Formula	Symmetry	Case	Method	Remark	Result	lab value
cubic GaMo4Se8	-	-	r2SCAN	doubtful	density of states within about 0.4 eV of the Fermi level 0.351 states/eV per atom; spin polarisation near the Fermi level -44.68 %	-
La2ScYO6	P2_1/c, no. 14	-	MACE-MPA-0 (machine-learned potential)	-	volume 14.5 Å³ per atom	-
WZ InP	-	-	GFN1-xTB (tight binding)	-	elastic constant C44 20.31 GPa; Poisson's ratio (Hill average) 0.334; Vickers hardness (empirical estimate) 3.813 GPa; longitudinal speed of sound in a polycrystal 4.729 km/s; transverse speed of sound in a polycrystal 2.360 km/s; elastic Debye temperature 263.8 K	InP (F-43m): Poisson's ratio 0.292 (isotropic average of measured elastic constants), microindentation hardness 4.1 GPa, longitudinal speed of sound 5.16 km/s, transverse speed of sound 3.08 km/s; InP (zincblende, F-43m): Debye temperature 321 K (300 K)
Pb3S2Se	P-3m1	-	HSE06@PBE	-	theoretical smallest direct gap 0.587 eV	-
La2CoIn5Ga5	I-4m2	+0.5% biaxial strain in the (100) plane	PBE	-	lattice constant c 30.17 Å; density 6.715 g/cm³; mean distance to the nearest neighbour 2.781 Å; shortest distance from In to its first shell of neighbours 2.800 Å; longest distance from In to its first shell of neighbours 3.213 Å; strain normal to the (100) plane -0.390 %	-
Rb3ScI6	Fm-3m	on the lattice of K3ScI6	HSE06	-	theoretical smallest direct gap 3.644 eV	-
Ni3Pd3FeMn	P-4m2, no. 115	-	PET-OMat-S (machine-learned potential)	without LO-TO splitting	highest zone-center phonon frequency 251 cm⁻¹	-
chalcopyrite SnMgAs2	I-42d, no. 122	-	PBE	-	lowest optical phonon at the zone centre (negative if imaginary) 61.02 cm⁻¹	-
ZnO	-	-	PET-OMAD-S (machine-learned potential)	-	bulk modulus 143 GPa	bulk modulus 143 GPa (hexagonal, polycrystal, 293 K)
CuInSe2	P-4m2	-1% biaxial strain in the (001) plane	rSCAN	-	energy relative to the unstrained cell 1.186 meV/atom; mean in-plane stress, positive in tension -0.689 GPa	-
InNbErC	P6_3mc, no. 186	-	PBE	-	density 8.684 g/cm³; mean distance to the nearest neighbour 2.482 Å; lattice constant a 3.321 Å; lattice constant c 15.50 Å; mean distance from the Er site to its 3 nearest neighbours 2.434 Å	-
AlScO3	I4/mcm, no. 140	at 16 GPa	PBEsol	-	mean electron effective mass 1.08 electron masses	-
InCsClBr	P4mm, no. 99	-	PBEsol	-	volume 31.7 Å³ per atom	-
ordered W0.5Mo0.5S0.75Se1.25	P3m1, no. 156	+1.6% biaxial strain in the (0001) plane	PBE+D3(BJ)	-	volume 19.3 Å³ per atom	-
glaserite-type K1.5Na0.5SeO4	P-3m1, no. 164	+1.5% uniaxial strain along [1-100]	HSE06@PBE	-	theoretical smallest direct gap 5.955 eV	-
ordered Ta0.5Nb0.5As0.5P0.5	Imm2, no. 44	+1% biaxial strain in the (100) plane	PBE	-	lattice constant a 3.347 Å; lattice constant b 3.467 Å; lattice constant c 11.70 Å; density 9.289 g/cm³; mean distance to the nearest neighbour 2.569 Å; shortest distance from Ta to its first shell of neighbours 2.578 Å	-
In5PAs4	Cm	-3% biaxial strain in the (001) plane	PET-OMat-S (machine-learned potential)	-	volume 28.0 Å³ per atom	-
VTi2HfO8	Pmmm, no. 47	+2% uniaxial strain along [001]	r2SCAN	-	largest spin moment on one atom 1.025 μB	-
NaBiTi2O6	R3	-0.8% uniaxial strain along [0001]	PBEsol	without LO-TO splitting	highest zone-center phonon frequency 802 cm⁻¹	-
RhEu4Mg	F-43m, no. 216	-	PBE+U	-	lattice constant a 14.82 Å	-
MoSSe	-	sheet	GFN1-xTB (tight binding)	-	theoretical band gap 1.23 eV	-
Al3NiW	I4mm, no. 107	-	rev-vdW-DF2	-	density of states within about 0.2 eV of the Fermi level 0.636 states/eV per atom	-
Ruddlesden–Popper Sn2Ba3O7	-	-	r2SCAN	doubtful	hole mass (harmonic mean over directions) 1.482 m_e	-
Ni2CoGeSi2	Pm, no. 6	+3% biaxial strain in the (001) plane	PBEsol	-	theoretical band gap 0.00 eV	-